Calculated properties

At the rev-vdW-DF2 level, face-centered cubic Ag shows a DOS at the Fermi level of 0.263 states/eV per atom and an avg. Fermi velocity v_F of 14.35 10⁵ m/s.

According to DFT (r2SCAN), a (110) film of NiCuAl (about 12 Å thick, with In for the outermost Al) has a D(E) averaged from about 0.2 eV below to about 0.2 eV above E_F of 0.447 states/eV per atom.

At the DFT (r2SCAN) level, the omega-phase Ti (0001) surface (t_film = 14.9 Å) shows a surface energy σ of 2.03 J m⁻². Measurements on Ti (phase not stated) find a mean surface energy of 1.7 J/m² (high temperature, printed temperature unit doubtful).

At the TPSS level, ordered GeTe0.5S0.5 (P4/mmm) shows a highest Gamma-point phonon wavenumber of the calculated cell of 126.2 cm-1.

According to MACE-MPA-0 (machine-learned potential), the CoTiSi (001) surface (Pnma) (t_film = 3.4 Å) has a surface energy σ of 2.47 J m⁻².

At the rSCAN level, a neutral vacant lead site (Va_Pb) (next to 4 Se and 2 Te) in ordered PbSe0.5Te0.5 (P4mm) (32-atom cell, μ_i = μ_i(pure element)) (remark: doubtful: it includes the strain energy of another functional's geometry) shows a formation energy of 2.45 eV.

At the DFT (LDA) level, a neutral vacant germanium site (Va_Ge) (site 3 of 7) in ordered Si0.125Ge0.875 (P3m1) (72-site supercell, μ_Si at the Si-rich limit) (remark: doubtful: it includes the strain energy of another functional's geometry) shows a formation energy of 2.75 eV.

According to HSE06@PBE, NbTaNa2O6 (C2) has a theoretical VBM–CBM gap of 5.91 eV.

According to DFT (PBEsol), the Re2Hf (10-10) surface (P6_3/mmc) (t_film = 13.6 Å) has a mean NN distance of 2.685 Å, a height difference between the highest and lowest nuclei in the film of 11.87 Å and a minimum nearest-neighbour distance of 2.502 Å.

At the DFT (PBE) level, germanium at the arsenic position (Ge_As) in Ga4AsBi3 (Amm2) (1/4 substitution) shows a D(E) averaged from about 0.4 eV below to about 0.4 eV above E_F of 0.178 states/eV per atom.

According to PET-OMat-S (machine-learned potential), the ordered InP0.2As0.8 (100) surface (I-4) (t_film = 9.6 Å) has a surface energy σ of 0.66 J m⁻².

According to DFT (PBEsol), a neutral nitrogen self-interstitial (N_i) in GaAl5N6 (P31m) (periodic cell with 36 atoms) has a total spin magnetic moment of the cell of 1 μ_B and a largest single-site spin moment (m_max) of 0.397 μ_B.

At the DFT (PBE) level, As substituting for Se (next to 2 Nb and 1 W) in a sheet of NbWS2Se2 (under +1.6% of biaxial strain in its plane, 12.5% As) shows a D(E) averaged from about 0.4 eV below to about 0.4 eV above E_F of 0.492 states/eV per atom.

At the DFT (r2SCAN) level, carbon at the boron position (C_B) (site 2 of 3) in hP12-WB2 (P6_3/mmc) (12.5% C-doped) shows a D(E) averaged from about 0.4 eV below to about 0.4 eV above E_F of 0.392 states/eV per atom.

At the DFT (PBEsol) level, W2MoTa3N6 (P3) shows an average volume per atom of 11.0 Å^3/atom.

At the DFT (PBE) level, Si2P2O (Cmc2_1) shows an effective mass of electrons of 0.47 m_e.

According to r2SCAN+D4, cubic GaAs has an average volume per atom of 22.5 Å^3/atom. In the lab, it shows a volume of 22.59 Å³/atom (diffraction).

According to optB88-vdW, a 2D slab of ZrSeTe (P3m1) (3-layer slab) (remark: doubtful) has an electron work function of 5.04 eV.

According to DFT (PBEsol), the (110) surface of Ti2SnN3Br (P4/mmm) (8.6 Å film) has an electron work function of 4.41 eV.

According to PBEsol+D3(BJ), the wurtzite GaSb (10-10) surface (t_film = 14.9 Å) has an electron affinity of 3.89 eV. In the lab, GaSb (cubic, F-43m) shows an electron affinity of 4.06 eV (300 K).

According to DFT (LDA), the MnLiAs (100) surface (P4/nmm) (t_film = 3.8 Å) (remark: not the ground state) has a D(E) averaged from about 0.2 eV below to about 0.2 eV above E_F of 0.819 states/eV per atom, a spin polarisation near the Fermi level of -39.81 % and a largest single-site spin moment (m_max) of 2.771 μ_B.

According to DFT (PBEsol), zirconium at the scandium position (Zr_Sc) in MgCu2-type Al2Sc (1/8 substitution) has a D(E) averaged from about 0.4 eV below to about 0.4 eV above E_F of 0.516 states/eV per atom.

According to DFT (LDA), the (11-20) surface of Ga3P2As (P3m1) (5.8 Å film) has an ionisation energy of 5.46 eV.

According to DFT (PBEsol), the (100) surface of Si2CGe (Pmn21) (8.4 Å film) has a surface energy σ of 1.19 J m⁻².

According to PBE+D3(BJ), a 2D slab of InS (P6_3/mmc) (layer count 1) has an ionisation energy of 6.41 eV.

According to DFT (LDA), Fe2AsI (P4mm) (remark: doubtful: it includes the strain energy of another functional's geometry) has an E_form of 0.03 eV atom⁻¹.

According to RPBE, the ordered Ge0.5Si0.5O2 (001) surface (P2_1/c) (t_film = 9.4 Å) has an ionisation energy of 6.99 eV.

At the DFT (PBE) level, a (100)-oriented film of Sr4As2O (approximately 7 Å thick, indexed in the ordered unit cell, with Ca on the outermost Sr sites) shows an electron work function of 3.12 eV.

At the DFT (PBE) level, the (110) face of osbornite (TiN) (t_film = 6.0 Å) shows a D(E) averaged from about 0.2 eV below to about 0.2 eV above E_F of 0.551 states/eV per atom.

At the DFT (PBE) level, the C (110) surface (Fd-3m) (6.3 Å slab, dangling bonds saturated with H) shows a theoretical VBM–CBM gap of 2.26 eV. Experimentally, bulk C (diamond, Fd-3m) has a band gap of 5.4 eV (0 K).

At the DFT (r2SCAN) level, Ge substituting for Ni in CoNiCuAl3 (C2) (1 in 4) shows a D(E) averaged from about 0.4 eV below to about 0.4 eV above E_F of 0.361 states/eV per atom.

At the DFT (PBEsol) level, antimony at the cobalt position (Sb_Co) in ZnCoMg2O4 (Pmm2) (1/4 substitution) shows a substitution energy E_sub of 1.16 eV.